Calculated properties

| Formula | Symmetry | experiment | Method | Remark | Volume [Å³/atom] |
|---|---|---|---|---|---|
| RuOsTe2Se2 | C2 | - | DFT (r2SCAN) | - | 21.1 |
| gamma′-TiCo<sub>3</sub> | - | volume = 11.80 Å³/atom (diffraction) | DFT (r2SCAN) | doubtful | 11.5 |
| Cu2ScAlS2Se2 | C2 | - | DFT (r2SCAN) | - | 21.1 |
| C40 TiSi<sub>2</sub> | - | TiSi2 (Fddd): volume = 14.14 Å³/atom (diffraction) | DFT-PBEsol | - | 13.8 |
| AgAlSe<sub>2</sub> | P3m1 | AgAlSe2 (I-42d): volume = 23.83 Å³/atom (diffraction) | SevenNet-0 (machine-learned potential) | - | 21.9 |
| Sc<sub>4</sub>Sb<sub>4</sub>SeS<sub>3</sub> | I4mm | - | PET-OMAD-S (machine-learned potential) | - | 21.4 |
| LaPu<sub>2</sub>B<sub>6</sub>C<sub>3</sub> | R-3m | - | SOGGA | not the ground state | 11.2 |
| ordered CdSe<sub>0.5</sub>Te<sub>0.5</sub> | I-42d | - | Stillinger-Weber (force field) | - | 30.7 |